When a HfTi2N2O(110) slab (space group I4mm, no. 107) (8.7 Å thick film) is calculated with PBE, the density of states within about 0.2 eV of the Fermi level is 0.496 states/eV per atom.

When the point defect V_Mo^{0} in cubic Na2MoO4 (supercell size: 28 atoms) is calculated with TPSS, the net spin moment of the cell is 6 μB and the largest spin moment on one atom is 1.206 μB.

We ran PBEsol on a (11-20) slab of Au-Ag compound AuAg3 (space group R-3m, no. 166) (4.3 Å thick film) (remark: doubtful) and found that its density of states within about 0.2 eV of the Fermi level is 0.428 states/eV per atom.

We ran SevenNet-l3i5 (machine-learned potential) on ordered Hf0.5Ti0.5N (space group P4/mmm, no. 123) and found that its volume is 10.8 Å³ per atom.

We ran PBE on a neutral Ge vacancy (site 1 of 3) in SnGe3Se2Te2 (space group Pm) (32-atom cell, from the pure elements) and found that its formation energy is 0.67 eV.

When a (10-10) film of ZnTe (about 11 Å thick, with O for the outermost Te) is calculated with PBEsol, the electron affinity is 4.44 eV.

When Hf2CSi (space group Pmn2_1, no. 31) is calculated with PET-MAD-S 1.6 (machine-learned potential), the shear modulus (Hill average) is 90.59 GPa, the Young's modulus (Hill average) is 222.6 GPa, the Poisson's ratio (Hill average) is 0.228, the longitudinal speed of sound in a polycrystal is 5.021 km/s, the transverse speed of sound in a polycrystal is 2.979 km/s and the elastic Debye temperature is 388.6 K.

We ran revPBE+D3(BJ) on Mg3CdZn4Se8 (space group P3m1) (remark: doubtful: it includes the strain energy of another functional's geometry) and found that its formation energy is -0.78 eV per atom.

When Si6SnGe5 (space group P31m, no. 157) is calculated with PBE, the bulk modulus is 70 GPa.

We ran PBEsol on a Si3GeSn2(100) slab (space group I-4m2, no. 119) (6.2 Å film with H-terminated surfaces) and found that its ionization energy is 4.60 eV.

When ordered InTe0.5Se0.5 (space group Cm, no. 8) is calculated with PBE+D3(BJ), the volume is 32.4 Å³ per atom.

We ran PBEsol on the point defect V_S^{0} in CaFeOS (space group P6_3mc, no. 186) (supercell size: 32 atoms) (remark: not the ground state) and found that its density of states within about 0.4 eV of the Fermi level is 0.508 states/eV per atom, its spin polarisation near the Fermi level is -77.48 %, its net spin moment of the cell is 31.87 μB and its largest spin moment on one atom is 3.055 μB.

When a sheet of SnPtS4 (space group C2/m) (3 layers) is calculated with PBE0@PBE, the electron affinity is 4.61 eV.

When Mo substituting for Al (site 3 of 3) in Al3GaO6 (space group R3) (1 in 12) is calculated with LDA, the computed widest gap near the Fermi level is 3.069 eV and the computed gap between filled and empty levels is 1.209 eV. Experimentally, Al3GaO6 (alloy, R-3c) has a band gap of 7.88 eV (film, XPS energy-loss onset).

We ran r2SCAN on the Sm-Y compound SmY (space group P-6m2, no. 187) and found that its largest spin moment on one atom is 6.120 μB.

When the point defect V_O^{0} (site 3 of 4) in Fe2TeSO8F2 (space group C2, no. 5) (supercell size: 28 atoms, reference: pure elements) is calculated with r2SCAN (remark: doubtful: it includes the strain energy of another functional's geometry), the formation energy is 2.74 eV.

When W2NbMoGe2Si6 (space group Pm, no. 6) is calculated with PET-MAD-S 1.6 (machine-learned potential), the volume is 14.0 Å³ per atom.

When the point defect V_Te^{0} (next to 3 Ge and 3 Sc) in Sc2Ge2Te5 (space group P-3m1, no. 164) (supercell size: 36 atoms) is calculated with HSE06, the computed widest gap near the Fermi level is 0.646 eV and the computed gap between filled and empty levels is 0.646 eV.

When a (10-10) slab of tantalum molybdenum nitride TaMoN2 (space group P-3m1, no. 164) (10.0 Å thick film) is calculated with rev-vdW-DF2, the density of states within about 0.2 eV of the Fermi level is 0.415 states/eV per atom.

We ran optB88-vdW on the titanium platinum selenide TiPt2Se6 (space group P-3m1, no. 164) and found that its density of states within about 0.4 eV of the Fermi level is 0.289 states/eV per atom.

We ran PBEsol on SnGeSi10 (space group Cm, no. 8) (remark: doubtful: it includes the strain energy of another functional's geometry) and found that its formation energy is 0.05 eV per atom.

When Al2BN3 (space group Cmc2_1, no. 36) is calculated with PBEsol, the mean electronic relative permittivity is 4.763 and the long-wavelength refractive index (mean over directions) is 2.182.

When a rock-salt MgO(001) slab (10.5 Å thick film) is calculated with WC, the ionization energy is 5.22 eV. Measurements on MgO (Fm-3m) find an ionisation energy of 6.7 eV (MIES).

When AuInSn (space group I4mm) is calculated with PET-MAD-S 1.6 (machine-learned potential), the formation energy is -0.01 eV per atom.